DFT results

| crystal | space group | system | functional | result | experiment |
|---|---|---|---|---|---|
| AgCl6Cs2Sb | P4/mmm, tetragonal | at a pressure of 6 GPa | MACE-MPA-0 (machine-learned potential) | volume 27.5 Å³ per atom | AgCl6Cs2Sb (Fm-3m) at ambient pressure: volume 30.32 Å³/atom (213 K, diffraction) |
| Al4As3Ga3P4 | R3m, rhombohedral | - | GGA-PBE | hole mass (harmonic mean over directions) 0.213 m_e | - |
| CN2Nb6 | P-31m, trigonal | P-31m-ordered, unlike-pair fraction 67% | GGA-PBEsol | density 8.252 g/cm³; mean distance to the nearest neighbour 2.152 Å | - |
| Al2BiLaO6 | I-42m, tetragonal | - | GGA-PBEsol | mean electron mass 0.29 electron masses | - |